According to r2SCAN, orthorhombic FMoNY [No. 62] (spin polarisation off) has a calculated band gap of 0.00 eV.
At the HSE06 level, tetragonal Be2CuGaS4 [No. 82] shows a calculated band gap of 3.36 eV.
According to r2SCAN, rhombohedral Al8BC5 [No. 166] has a calculated band gap of 0.00 eV.
According to HSE06, orthorhombic AlLa3MgO8Sr [No. 38] has a calculated band gap of 4.17 eV.
According to r²SCAN+U, triclinic Ca5Co3O16Si4 [No. 2] has a calculated band gap of 3.48 eV.
According to HSE06, Cu2CdSnSeS3 [Cm] has a calculated band gap of 0.97 eV.
At the an optimally tuned hybrid with spin-orbit coupling level, vacancy-ordered double perovskite Br6Cs2Sn [No. 225] shows a calculated band gap of 3.86 eV.
According to r2SCAN, monoclinic AgO8V3 [No. 11] has a calculated band gap of 0.94 eV.
At the HSE06 level, rhombohedral B2O6SrZr [No. 148] shows a calculated band gap of 6.49 eV.
At the r²SCAN+rVV10 level, NaZr4Se8 [R-3m] shows a calculated band gap of 0.00 eV.
At the HSE06 level, tetragonal Hg2MgSe4Zn [No. 82] shows a calculated band gap of 1.35 eV.
According to HSE06, rhombohedral Br6CaK4 [No. 167] has a calculated band gap of 5.58 eV.
At the r2SCAN level, Sr3Ga4O9 [R32] shows a calculated band gap of 3.09 eV.
At the DD-r²SCANH with spin-orbit coupling level, tetragonal SiTe4Zn2 [No. 121] shows a calculated band gap of 1.87 eV.
According to DD-r²SCANH with spin-orbit coupling, orthorhombic AsBO7Zn3 [No. 33] has a calculated band gap of 5.94 eV.
According to r2SCAN, monoclinic Al4GeO14Si3 [No. 3] (spin polarisation off) has a calculated band gap of 5.41 eV.
Experimentally, CdSnO3 (Pnma) has an optical gap of 3.0 eV (at an unstated temperature). According to HSE06, CdSnO3 [Pnma] has a calculated band gap of 2.61 eV.
At the HSE06 level, tetragonal CuKTe2Zn [No. 119] shows a calculated band gap of 1.87 eV.
At the r2SCAN level, trigonal Hf36P17RhSn18 [No. 164] shows a calculated band gap of 0.00 eV.
At the r²SCAN0 level, Ba3SiO5 [I4/mcm] shows a calculated band gap of 6.04 eV.
According to r2SCAN, orthorhombic As6Cr6HeTi6 [No. 38] (spin polarisation off) has a calculated band gap of 0.00 eV.
According to an optimally tuned hybrid with spin-orbit coupling, monoclinic HfSSe2 [No. 11] has a calculated band gap of 1.22 eV.
At the r2SCAN level, monoclinic Mg15O48OsSi16 [No. 8] shows a calculated band gap of 2.63 eV.
At the HSE06 with spin-orbit coupling level, monoclinic B3O6Sb [No. 5] shows a calculated band gap of 5.29 eV.